Calculated properties

GGA-PBE run on rock-salt TiN (space group Fm-3m), W substituting for Ti, 1 in 16 finished: electronic DOS in a window of about ±0.4 eV centered on the Fermi energy = 0.422 states/eV per atom
GGA-PBE run on Pd1 Pt1 Te2 (space group Pmmm, No. 47) finished: electronic DOS in a window of about ±0.4 eV centered on the Fermi energy = 0.222 states/eV per atom
rVV10 run on Hg1 Se1 Sn1 Te1 (space group Pm, No. 6), -1.6% (100) epitaxial strain, {100} in tetragonal indexing (remark: doubtful) finished: electronic DOS in a window of about ±0.4 eV centered on the Fermi energy = 0.373 states/eV per atom
PBE+D3 run on hcp zinc (space group P6_3/mmc, No. 194) finished: electronic DOS in a window of about ±0.4 eV centered on the Fermi energy = 0.195 states/eV per atom
r²SCAN run on Ba3 O9 Ta1 Ti2 (space group P-3m1, No. 164), F_O (next to 2 Ti), 1 of 18 replaced finished: electronic DOS in a window of about ±0.4 eV centered on the Fermi energy = 0.271 states/eV per atom
LDA run on Cr1 Ge3 La1 (space group P6_3/mmc, No. 194) finished: electronic DOS in a window of about ±0.4 eV centered on the Fermi energy = 0.413 states/eV per atom, spin polarization ratio near the Fermi energy = -2.52 %, highest spin magnetic moment among all atomic sites = 1.812 μ_B; vs measured: ordered moment 1.22 μB (hexagonal BaNiO3-type, for Cr, neutron diffraction)
GGA-PBEsol run on rhodium monotelluride (space group P6_3/mmc, No. 194) finished: electronic DOS in a window of about ±0.4 eV centered on the Fermi energy = 0.635 states/eV per atom
GFN1-xTB (tight binding) run on C3 Ge1 Si3 Sn1 (space group P3m1, No. 156), Vac_C⁰ (site 1 of 3), calculated in a cell of 32 atoms finished: electronic DOS in a window of about ±0.4 eV centered on the Fermi energy = 0.136 states/eV per atom